We ran hybrid DFT (HSE06) on Ba$_2$F$_2$Fe$_2$OSe$_2$ (No. 139) and found that its calculated energy band gap is 3.09 eV.
When Pd$_5$PtZr$_2$ (No. 55) is calculated with DFT (r2SCAN), the calculated energy band gap is 0.00 eV.
When Ag$_2$Cr$_2$MnSe$_6$ (No. 12) is calculated with hybrid DFT (HSE06), the calculated energy band gap is 0.28 eV.
We ran hybrid DFT (HSE06) on Cl$_8$Sn$_2$U (No. 12) and found that its calculated energy band gap is 2.92 eV.
We ran r2SCAN+rVV10 on K5ZnO2Te (P4/mmm) and found that its calculated energy band gap is 0.00 eV.
When CrPaS$_4$ (No. 15) is calculated with hybrid DFT (HSE06), the calculated energy band gap is 2.09 eV.
When In$_2$ScY (No. 65) is calculated with DFT (r2SCAN), the calculated energy band gap is 0.00 eV.
When Ti2SnC MAX phase (P63/mmc) is calculated with hybrid DFT (HSE06), the calculated energy band gap is 0.00 eV.
When Na4BaBr6 (Cmcm) is calculated with hybrid DFT (HSE06), the calculated energy band gap is 5.46 eV.
When LiNa$_3$O$_6$Ti$_2$ (No. 12) is calculated with DFT (r2SCAN), the calculated energy band gap is 3.63 eV.
We ran hybrid DFT (HSE06) on In$_2$Se$_6$U$_3$ (No. 12) and found that its calculated energy band gap is 0.45 eV.
We ran hybrid DFT (HSE06) on F$_8$Li$_2$TaYb (No. 82) and found that its calculated energy band gap is 1.54 eV.
When Cs$_3$F$_6$Ti (No. 71) is calculated with hybrid DFT (HSE06), the calculated energy band gap is 3.19 eV.
When CsGaH$_3$ (No. 2) is calculated with hybrid DFT (HSE06), the calculated energy band gap is 4.12 eV.
We ran hybrid DFT (HSE06) on Cs$_3$DyLa$_2$Te$_6$ (No. 12) (remark: 4f levels left out) and found that its calculated energy band gap is 2.11 eV.
When ordered Mg$_{0.5}$Zn$_{0.5}$O (No. 166) is calculated with hybrid DFT (HSE06), the calculated energy band gap is 4.47 eV. As measured, Mg0.5Zn0.5O (alloy) has a band gap of 4.5 eV (film, metastable solid solution).
We ran r2SCAN+rVV10 on Br$_8$Ge$_3$Tl$_2$ (No. 12) and found that its calculated energy band gap is 2.43 eV.
When Ni2RhSi4 (R-3m) is calculated with DFT (r2SCAN), the calculated energy band gap is 0.00 eV.
When Br$_8$Co$_2$Np (No. 12) is calculated with hybrid DFT (HSE06), the calculated energy band gap is 1.90 eV.
When FeMnO$_8$P$_2$ (No. 31) is calculated with hybrid DFT (HSE06), the calculated energy band gap is 3.05 eV.
When C$_{24}$H$_{22}$ClNO$_3$ (No. 1) is calculated with r2SCAN+rVV10, the calculated energy band gap is 2.66 eV.
We ran DFT (r2SCAN) on SrAuScS3 (Pnma) and found that its calculated energy band gap is 0.29 eV.
When calcium zinc oxysulfide (No. 29) is calculated with DFT (r2SCAN), the calculated energy band gap is 2.85 eV. Experiment gives CaZnOS (P63mc) an optical gap of 4.5 eV (the peak of the host exciton's band, not its onset, at 10 K, by luminescence excitation spectroscopy, on a powder).
When C6H4BrN3O4 (P21/c) is calculated with r2SCAN+rVV10, the calculated energy band gap is 1.92 eV.
We ran hybrid DFT (HSE06) on In$_2$NiTe$_4$ (No. 1) and found that its calculated energy band gap is 0.93 eV.
When ReO3-type CaF$_6$Hf is calculated with hybrid DFT (HSE06), the calculated energy band gap is 9.52 eV.
When Bi$_3$LaZr (No. 57) is calculated with r2SCAN+rVV10, the calculated energy band gap is 0.00 eV.
When Mn$_2$N$_8$PtSr$_8$ (No. 12) is calculated with DFT (r2SCAN), the calculated energy band gap is 0.00 eV.
We ran hybrid DFT (HSE06) on Ba$_2$H$_3$I (No. 164) and found that its calculated energy band gap is 3.15 eV.
When SnNb3Se6 (P63/mcm) is calculated with hybrid DFT (HSE06), the calculated energy band gap is 0.00 eV.
When Hf$_2$In$_3$Ti$_3$ (No. 71) is calculated with DFT (r2SCAN), the calculated energy band gap is 0.00 eV.
We ran hybrid DFT (HSE06) on Ag$_6$F$_{12}$Sc (No. 148) and found that its calculated energy band gap is 0.22 eV.